Computed values

| formula | space group | case | functional | calculated energy band gap [eV] | experiment |
|---|---|---|---|---|---|
| tetragonal BiGaPt2Hf2(1 1 0) | I-42d, tetragonal | 8.9 Å thick film | r²SCAN+D3(BJ)-ATM | 0.00 | - |
| trigonal Ni3IrSe8 | P-3m1, trigonal | 2D form, 3 ML | rVV10 | 0.00 | - |
| MgAg3ZnGa | P21/m | (001) surface, 8.9 Å film | HISS | 0.00 | - |
| AgCuIn2S4 | I-42m | - | N12 | 0.36 | - |
| PdAl3 | Pnma | - | HSE06 hybrid DFT | 0.00 | - |
| trigonal Pb2GeBr6 | P-31m, trigonal | 2D form, 4 ML | HSE03 | 2.84 | - |
| SnPbTe2 | - | (11-20)-cut slab, approximately 9 Å thick, {110} in cubic notation | HSE06 hybrid DFT | 0.95 | - |
| rhombohedral Cd3MgSTe3 | R3m, rhombohedral | - | HISS | 1.67 | - |
| Y2RuCo | - | (110) film, about 7 Å thick, with Fe for the outermost Co | HSE06 hybrid DFT | 0.00 | - |
| hexagonal Fe2BaH6 | P6/mmm, hexagonal | - | HSE06 hybrid DFT | 0.00 | - |
| monoclinic Ni2CoSe4(0 1 0) | C2/m, monoclinic | 5.4 Å thick film | HSE06 hybrid DFT | 0.00 | - |
| IrCo2Ga | F-43m | (110) surface, 8.2 Å film | HSE06 hybrid DFT | 0.00 | - |
| BaCa2Mg | P4/mmm | - | mBEEF | 0.00 | - |
| orthorhombic Zn2HgO3(0 1 0) | Fdd2, orthorhombic | 5.1 Å thick film | HSE06 hybrid DFT | 3.19 | - |
| cubic Ir6Sc2B(1 1 1) | Fm-3m, cubic | 9.2 Å thick film | HSE12s | 0.00 | - |
| orthorhombic Cu2SiSSe2(1 0 0) | Cmc21, orthorhombic | 17.0 Å thick film | DFT-LDA | 1.30 | - |
| tetragonal MnSi2(0 0 1) | I4/mmm, tetragonal | 11.0 Å thick film | DFT-LDA | 0.00 | - |
| tetragonal NaCsSb | I4/mmm, tetragonal | - | WC | 0.00 | - |
| trigonal CrKS2(11-20) | P-3m1, trigonal | 5.4 Å thick film | HSEsol | 1.29 | - |
| trigonal IrRu2O6 | P-3m1, trigonal | - | HSE06 hybrid DFT | 0.00 | - |
| Ca2PoTe | P4/mmm | - | HSE06 hybrid DFT | 2.22 | - |
| tetragonal IrRu3Hf4(1 0 0) | I4/mmm, tetragonal | 6.8 Å thick film | r2SCAN meta-GGA | 0.00 | - |
| rhombohedral Au2MgBa(11-20) | R-3m, rhombohedral | 14.1 Å thick film | HSE06 hybrid DFT | 0.00 | - |
| PdRbF6 | - | (11-20)-cut slab, ca. 8 Å thick, in the ordered crystal's own setting, outermost F sites occupied by Br | HSE06 hybrid DFT | 0.00 | - |
| tetragonal Au4RhSc5 | P4/mmm, tetragonal | - | HSE06 hybrid DFT | 0.00 | - |
| trigonal Zn2MgO3(11-20) | P-3m1, trigonal | 4.5 Å thick film | HISS | 1.97 | Zn2MgO3 (alloy, P63mc): band gap 3.99 eV (film, optical transmission) |
| monoclinic ordered MoSe0.5Te1.5 | P2/m, monoclinic | 2D form, 2 ML | HSE06 hybrid DFT | 1.44 | - |
| cubic AcOH | F-43m, cubic | - | HSE06 hybrid DFT | 4.90 | - |
| monoclinic Al2Ga2InYN6 | C2, monoclinic | - | AM05 | 1.45 | - |
| tetragonal AlScGe(1 0 0) | P4/nmm, tetragonal | 15.4 Å thick film | HSE06 hybrid DFT | 0.00 | - |
| orthorhombic AgNO3(0 0 1) | P21212, orthorhombic | 15.3 Å thick film | HSEsol | 3.92 | - |
| orthorhombic HfS2 | Cmc21, orthorhombic | - | HSE06+D3(BJ) | 1.92 | HfS2 (phase not stated): band gap 1.96 eV (single crystal, 298 K, indirect, E perpendicular to c, optical transmission) |